GeSi<sub>2</sub>O<sub>6</sub> (C2), under biaxial strain of -0.8% in the (001) plane
functional: rigid-ion Morse (force field)
average volume per atom: 13.5 Å3/atom

KNaHI (P4mm)
functional: DFT-PBE
unit-cell edge length a: 4.275 Å
unit-cell edge length c: 7.189 Å
mass density: 2.401 g/cc
mean nearest-neighbour (NN) spacing: 2.656 Å

Ga<sub>3</sub>PAs<sub>2</sub> (I-4m2), in the In<sub>3</sub>PAs<sub>2</sub> lattice
functional: PET-OMAD-S (machine-learned potential)
compression modulus: 20 GPa

TaNbVN<sub>3</sub> (P3m1), +2% [1-100] uniaxial strain
functional: PET-OMAD-S (machine-learned potential)
average volume per atom: 10.1 Å3/atom

K<sub>4</sub>MgNi<sub>3</sub>F<sub>12</sub> (Im-3m)
functional: PBE+U
formation energy: -2.90 eV/atom

rhodium metal (Fm-3m)
functional: DFT-PBE
C<sub>44</sub>: 185.8 GPa
Poisson's ratio (Voigt–Reuss–Hill average): 0.253
polycrystalline longitudinal elastic wave velocity v<sub>l</sub>: 6.237 km/s
transverse sound velocity v<sub>t</sub> of the polycrystalline aggregate: 3.588 km/s
θ<sub>D</sub> from elastic constants: 489.6 K
measured: C44 = 184 GPa (fcc, 300 K), Poisson's ratio = 0.27, longitudinal speed of sound = 6190 m/s (fcc, 293 K), transverse speed of sound = 3470 m/s, Debye temperature = 480 K (compiled low-temperature limit)

CdZnO2 (P3m1), +4.5% biaxial strain in the (0001) plane, other dimensions held
functional: PET-MAD-S 1.6 (machine-learned potential)
strain energy: 38.52 meV per atom
mean biaxial stress (tension positive): 9.079 GPa

lanthanum orthoferrite (Imma)
functional: DFT-PBE
density of electronic states g(E) within roughly 0.2 eV on either side of the Fermi level: 0.501 states/eV per atom
spin polarization P close to the Fermi level: -65.20 %
maximum spin magnetic moment on a single atom: 2.530 μB
measured: LaFeO3 (Pnma): ordered moment = 4.6 μB (for Fe)

ZnGeO2 (P4mm)
functional: rev-vdW-DF2
formation energy: -1.14 eV/atom

BaMn<sub>2</sub>Bi<sub>2</sub> (I4/mmm)
functional: SCAN
remark: not the ground state
density of electronic states g(E) within roughly 0.2 eV on either side of the Fermi level: 0.730 states/eV per atom
spin polarization P close to the Fermi level: -51.39 %
maximum spin magnetic moment on a single atom: 4.088 μB
measured: ordered moment = 3.83 μB (for Mn, at 4 K, by neutron diffraction, on a single crystal)

Sn<sub>3</sub>Si<sub>4</sub>Ge<sub>7</sub> (Cm)
functional: PET-OMat-S (machine-learned potential)
formation energy: 0.06 eV/atom

SnSiC2 (P63mc)
functional: DFT-PBE
remark: without LO-TO splitting
highest phonon wavenumber at q = 0 (without LO–TO splitting): 856 cm-1

Ga<sub>2</sub>AlAs<sub>3</sub> (I-4m2), +1% [110] uniaxial strain
functional: HSE06@PBE
computed minimum direct band gap: 1.261 eV

Sc<sub>3</sub>Al<sub>2</sub>InN<sub>6</sub> (C2/m), under biaxial strain of +3% in the (001) plane
functional: DFT-PBEsol
strain energy: 24.19 meV per atom
mean biaxial stress (tension positive): 11.45 GPa

GeSiCSn (Pmn2<sub>1</sub>)
functional: DFT-PBEsol
density of electronic states g(E) within roughly 0.2 eV on either side of the Fermi level: 0.286 states/eV per atom

ordered Mg<sub>0.5</sub>Zn<sub>0.5</sub>O (P3m1)
functional: r2SCAN+D3(BJ)
average volume per atom: 11.7 Å3/atom

DyScTe<sub>2</sub> (R-3m)
functional: SCAN
density of electronic states g(E) within roughly 0.2 eV on either side of the Fermi level: 1.082 states/eV per atom
mean carrier speed at the Fermi energy: 2.505 10⁵ m/s
spin polarization P close to the Fermi level: -53.37 %
maximum spin magnetic moment on a single atom: 4.348 μB

YSc2In2N5 (Cm), +1% biaxial strain in the (001) plane
functional: r2SCAN+rVV10
CBM effective mass: 0.49 m_e

ordered Cd<sub>0.25</sub>Hg<sub>0.5</sub>Zn<sub>0.25</sub>Te (Pmm2)
functional: DFT-PBE
remark: without LO-TO splitting
highest phonon wavenumber at q = 0 (without LO–TO splitting): 160 cm-1

PtNi<sub>3</sub>GeSi<sub>3</sub> (Pm)
functional: DFT (LDA)
density of electronic states g(E) within roughly 0.2 eV on either side of the Fermi level: 0.300 states/eV per atom

SnSi<sub>3</sub>CGe<sub>3</sub> (Pmm2)
functional: PBEsol+D3(BJ)
density of electronic states g(E) within roughly 0.2 eV on either side of the Fermi level: 0.121 states/eV per atom

CsPbI3 (P4/mbm)
functional: vdW-DF2
average volume per atom: 52.6 Å3/atom
measured: CsPbI3 (Pnma): volume = 44.51 Å³/atom (295 K, diffraction)

Co<sub>2</sub>Ni<sub>3</sub>Cu<sub>3</sub> (P4mm), under biaxial strain of -1% in the (110) plane
functional: SevenNet-0 (machine-learned potential)
average volume per atom: 11.1 Å3/atom

Sr<sub>3</sub>O<sub>2</sub>Te (P-3m1)
functional: WC
formation energy: -2.22 eV/atom

Fe2CoPdNi4 (Pmmm)
functional: DFT (LDA)
density of electronic states g(E) within roughly 0.2 eV on either side of the Fermi level: 0.789 states/eV per atom
spin polarization P close to the Fermi level: -56.33 %
maximum spin magnetic moment on a single atom: 2.756 μB

TaRuO<sub>4</sub> (Pmn2<sub>1</sub>)
functional: DFT (LDA)
remark: doubtful: it includes the strain energy of another functional's geometry
formation energy: -2.45 eV/atom

silver metavanadate (Fd-3m), in the AgSbO<sub>3</sub> lattice
functional: hybrid DFT (HSE06)
computed minimum direct band gap: 2.099 eV

CdMnSe<sub>2</sub> (Cm)
functional: DFT-PBEsol
formation energy: -0.42 eV/atom

Cs<sub>3</sub>YBr<sub>6</sub> (Fm-3m)
functional: DFT (r2SCAN)
CBM effective mass: 0.41 m_e

LaRuFe<sub>2</sub>O<sub>6</sub> (R3)
functional: DFT-PBEsol
average volume per atom: 11.3 Å3/atom

ordered Mg<sub>0.4</sub>Cd<sub>0.2</sub>Zn<sub>0.4</sub>O (Imm2)
functional: DFT-PBEsol
G<sub>H</sub>: 34.41 GPa
Young's modulus E in the Hill approximation: 94.59 GPa
Poisson's ratio (Voigt–Reuss–Hill average): 0.374
polycrystalline longitudinal elastic wave velocity v<sub>l</sub>: 5.916 km/s
transverse sound velocity v<sub>t</sub> of the polycrystalline aggregate: 2.651 km/s

Li<sub>3</sub>Co<sub>2</sub>AgO<sub>6</sub> (C2/m)
functional: SevenNet-0 (machine-learned potential)
frequency of the lowest Γ-point optical mode (negative values denote imaginary frequencies): 53.94 cm-1